First-principles data

crystal	symmetry	case	expt.	functional	remark	cell volume per atom [Å3/atom]
211 MAX phase Zr2CAl	-	-	-	SevenNet-0 (machine-learned potential)	-	17.6
Sn3Si	P3m1	biaxially strained by -2% in the (0001) plane	-	SevenNet-0 (machine-learned potential)	-	31.2
CaHoV2O6	Pc	-	-	PBE+U	-	11.4
MgZn2O3	Imm2	+2.4% uniaxial strain along [001]	-	SevenNet-0 (machine-learned potential)	-	12.4
CrSeO6	P4mm	-	-	DFT-PBEsol	-	13.6
Au2O3	Fdd2	+0.8% uniaxial strain along [001]	unstrained Au2O3 (Fdd2): volume 12.95 Å³/atom (diffraction)	CHGNet 0.3.0 (machine-learned potential)	-	14.2
Mn2ZnHgSb4	P-3m1	-	-	DFT-PBEsol	not the ground state	21.4
Ag4Bi	Ccce	at 1.5 GPa	-	PW91	-	21.7
Hg-1223 (HgBa2Ca2Cu3O8)	-	under uniaxial strain of +1.6% in the [100] direction	-	DFT-PBEsol	-	14.7
YBaCuFeO5	P4mm	-1.5% biaxial strain in the (001) plane	-	PET-OMat-S (machine-learned potential)	-	13.4
defect chalcopyrite zinc indium telluride	-	biaxially strained by +0.8% in the (001) plane	-	DFT-PBE	-	35.5
Pb3Sn2S2Se3	R-3m	-	-	PET-MAD-S 1.6 (machine-learned potential)	-	27.6
Cu2CoSn	Fm-3m	-	-	PET-OMat-S (machine-learned potential)	-	13.9
Ti4W3IrSi8	Pm	+3% uniaxial strain along [010]	-	DFT-PBEsol	-	14.3
SrMn2Si2	P4mm	-	-	PET-OMat-S (machine-learned potential)	-	22.8
VZrN2Cl	F222	-	-	SevenNet-l3i5 (machine-learned potential)	-	15.2
PbZn3S4	R3m	-	-	DFT-PBE	-	23.3
BaPbZr2O6	Pmm2	-1.5% uniaxial strain along [001]	-	MACE-MPA-0 (machine-learned potential)	-	15.2
L10 AuAg	-	under uniaxial strain of -1.5% in the [100] direction	-	MACE-MPA-0 (machine-learned potential)	-	17.9
Hf2ZrSnO8	I-42m	-	-	MACE-MPA-0+D3(BJ) (machine-learned potential)	-	11.4
zinc-blende indium arsenide	-	biaxially strained by -3% in the (001) plane	unstrained InAs (F-43m): volume 27.79 Å³/atom (diffraction)	PBEsol+D3	-	27.3
Cu4OS	P-43m	under uniaxial strain of +1% in the [111] direction	-	PET-OMAD-S+D3(BJ) (machine-learned potential)	-	15.1
Co2CuAl3	C2/m	biaxially strained by -2.4% in the (001) plane	-	EAM (force field)	doubtful: it relaxed to a cell whose proportions differ from the given one's by over 8%	13.5
BiSbSe3	Cc	biaxially strained by -1% in the (100) plane	-	PET-OMAD-S (machine-learned potential)	doubtful: it relaxed to a cell whose proportions differ from the given one's by over 8%	26.6